Simulation summary

Ba2BiSbO6 (space group C2/m) by r²SCAN (remark: without LO-TO splitting) → highest-frequency Γ mode without LO–TO splitting 684 cm^-1
antimony trioxide (space group Pccn, orthorhombic) by HSE06 (remark: without LO-TO splitting) → highest-frequency Γ mode without LO–TO splitting 745 cm^-1; vs measured: highest zone-centre phonon = 683 cm⁻¹ (by Raman scattering)